Calculated properties

RaSrBiSbO6 (F-43m) by GGA-PBEsol => electron effective mass m* 0.31 m0
AlAuSe₂ (I-42d) by HSE12 => electron effective mass m* 0.12 m0
C₅Si₄Sn (R3m) by mBJ => electron effective mass m* 0.39 m0
LaO₆Sc₂Y (P4/mmm) by vdW-DF-cx => electron effective mass m* 0.61 m0
hexagonal diamond Si (P63/mmc), +0.75% shear strain between [0001] and [1-100] by r2SCAN meta-GGA (remark: doubtful) => electron effective mass m* 0.27 m0 [experimental value: unstrained Si (Fd-3m): electron mass = 0.26 mₑ (a conductivity mass)]
AsInSeZn (R3m) by SCAN => electron effective mass m* 0.05 m0
Al₃As₃InSb (Pmm2) by r2SCAN meta-GGA => electron effective mass m* 0.14 m0
BSSe (P-1) by r2SCAN+D3(BJ) (remark: doubtful) => electron effective mass m* 2.27 m0
CaCl₆Li₂Pb (R3), -1.5% uniaxial deformation along [0001] by GGA-PBEsol => electron effective mass m* 1.05 m0
C₁₄H₁₄N₄O₆ (P-1), pressure: 4.5 GPa by TM => electron effective mass m* 2.64 m0
C₁₆H₄F₁₀N₄ (P-1) by HSE06+D3(BJ) => electron effective mass m* 3.13 m0
BiGaIr₂Nb₂ (I-42d) by vdW-DF2 (remark: doubtful) => electron effective mass m* 0.28 m0